DFT results

[AM05] tetragonal Al2CoCu (space group P4/mmm): electronic density of states near the Fermi level (within about 0.2 eV) = 0.485 states/eV per atom, mean Fermi speed = 4.397 10⁵ m/s
[non-SCC DFTB (tight binding)] low quartz (silicon dioxide), +1.6% biaxial strain in the (0001) plane, other dimensions held: energy relative to the unstrained structure = 1.399 meV per atom, mean in-plane stress σ∥ (positive = tensile) = 1.133 GPa
[PBE+U] CsCaMnO3 (space group Cmce): unit cell dimension a = 6.025 Å, b-axis length = 11.36 Å, unit cell dimension c = 12.16 Å
[DFT-PBEsol] orthorhombic N3TaW2 (space group Amm2), +3% biaxial strain in the (100) plane, other dimensions held: electronic density of states near the Fermi level (within about 0.2 eV) = 0.493 states/eV per atom, energy relative to the unstrained structure = 47.07 meV per atom, mean in-plane stress σ∥ (positive = tensile) = 22.89 GPa
[EAM (force field)] PtFe (space group Pm-3m) (remark: not the ground state): GH = 66.65 GPa, Hill-averaged Young's modulus = 183.4 GPa, single-crystal elastic constant C11 = 291.3 GPa, single-crystal elastic constant C12 = 223.3 GPa, single-crystal elastic constant C44 = 104.3 GPa, Poisson's ratio (Voigt–Reuss–Hill average) = 0.376; vs experiment: PtFe (P4/mmm): shear modulus 90.5 GPa (293 K, electromagnetic acoustic resonance), Young's modulus 237.2 GPa (293 K, electromagnetic acoustic resonance), Poisson's ratio 0.31 (293 K, electromagnetic acoustic resonance)
[HSE06@PBE] MoS4W, two-dimensional crystal: theoretical min. direct gap = 2.376 eV
[DFT-PBEsol] tetragonal Al2CoNi (space group P4/mmm), -3.6% biaxial strain in the (110) plane, other dimensions held: electronic density of states near the Fermi level (within about 0.2 eV) = 0.580 states/eV per atom, mean Fermi speed = 4.219 10⁵ m/s, max. atomic spin moment ms = 0.000 μ_B, energy relative to the unstrained structure = 38.55 meV per atom, mean in-plane stress σ∥ (positive = tensile) = -15.94 GPa
[GFN1-xTB (tight binding)] Co3IrSi4 (space group R3): bulk modulus = 171 GPa
[RPBE] Li3Ca3CdPb (space group R-3m): electronic density of states near the Fermi level (within about 0.2 eV) = 0.752 states/eV per atom
[DFT-PBE] rhombohedral Co2Cr15Tm2 (space group R-3m): unit cell dimension a = 8.444 Å, unit cell dimension c = 12.25 Å
[PBE+U] tetragonal Ba2O6TiZr (space group P4/mmm): me* = 0.63 mₑ
[PBE+D3(BJ)] monoclinic MoSnTe4 (space group P2_1/m), at 3 GPa: mean atomic volume = 25.3 Å^3/atom
[MS2] Ca3GeN (space group Pm-3m): mean atomic volume = 21.8 Å^3/atom; vs experiment: volume 21.53 Å³/atom (diffraction)
[DFT-PBEsol] orthorhombic GeO4Sn (space group Pmn2_1): theoretical bandgap = 0.62 eV
[PBE0@PBE] zirconium(IV) sulfide, two-dimensional crystal, +0.75% uniaxial strain along a shortest lattice vector: theoretical bandgap = 2.88 eV
[HSE06@PBE] rhombohedral AuC2CsN2 (space group R-3): theoretical bandgap = 4.31 eV
[SevenNet-l3i5 (machine-learned potential)] monoclinic Cd4PbSe5 (space group C2/m): mean atomic volume = 24.9 Å^3/atom
[DFT-PBEsol] rhombohedral Pb3Te4Zn (space group R-3m): ΔHf = -0.29 eV atom⁻¹
[DFT-r2SCAN] triclinic Ag2H6O10SSe (space group P1) (remark: doubtful): harmonic mean of the directional hole effective masses = 4.213 mₑ
[CHGNet 0.3.0 (machine-learned potential)] cubic FeMnPd6 (space group Fm-3m), +3% biaxial strain in the (001) plane, other dimensions held: energy relative to the unstrained structure = 24.75 meV per atom, mean in-plane stress σ∥ (positive = tensile) = 8.118 GPa
[EAM (force field)] tetragonal CoFe6Pt (space group P4/mmm): single-crystal elastic constant C44 = 129.7 GPa, Poisson's ratio (Voigt–Reuss–Hill average) = 0.321, longitudinal sound velocity vl (polycrystalline) = 5.515 km s⁻¹, isotropic aggregate VS = 2.833 km s⁻¹, Debye temperature (elastic) = 418.6 K
[SevenNet-0 (machine-learned potential)] BaZrO3 (space group I4/mcm): mean atomic volume = 15.4 Å^3/atom; vs experiment: BaZrO3 (Pm-3m): volume 14.73 Å³/atom (diffraction)
[DFT-r2SCAN] rhombohedral C7Ta5W2 (space group R-3m), +2.25% biaxial strain in the (0001) plane (remark: doubtful): energy relative to the unstrained structure = 20.88 meV per atom
[PBE+rVV10L] trigonal Re2S7SeSn2 (space group P3m1): electronic density of states near the Fermi level (within about 0.4 eV) = 0.353 states/eV per atom
[DFT (LDA)] NbTi3Si2Ge2 (space group Pmmm), -0.75% uniaxial strain along [001]: electronic density of states near the Fermi level (within about 0.2 eV) = 0.598 states/eV per atom, energy relative to the unstrained structure = 0.328 meV per atom, σ_uniaxial (tensile > 0) = -1.050 GPa
[DFT-PBEsol] orthorhombic Au2Br5Cs2I (space group Fmm2): theoretical bandgap = 0.67 eV
[PET-MAD-S 1.6 (machine-learned potential)] monoclinic AgCu5Sn2 (space group Pm): GH = 34.02 GPa, Hill-averaged Young's modulus = 92.29 GPa
[PET-OMAD-S+D3(BJ) (machine-learned potential)] rhombohedral As3Ga5P2 (space group R3m), +2.25% uniaxial strain along [11-20]: mean atomic volume = 21.2 Å^3/atom
[rVV10] orthorhombic B2N3Sc (space group Fmm2): ΔHf = -1.11 eV atom⁻¹
[DFT-r2SCAN] monoclinic AgCuNi4Sb2 (space group Pm) (remark: doubtful: it includes the strain energy of another functional's geometry): ΔHf = 0.05 eV atom⁻¹
[DFT-r2SCAN] trigonal Co3Cu2 (space group P-3m1), +3.6% uniaxial strain along [0001]: electronic density of states near the Fermi level (within about 0.2 eV) = 0.536 states/eV per atom, spin polarization near the Fermi level = -49.28 %, max. atomic spin moment ms = 1.814 μ_B
[DFT-HSE06] rhombohedral CuO6ScSn2 (space group R3), on the lattice of CuAlSn2O6: theoretical min. direct gap = 1.772 eV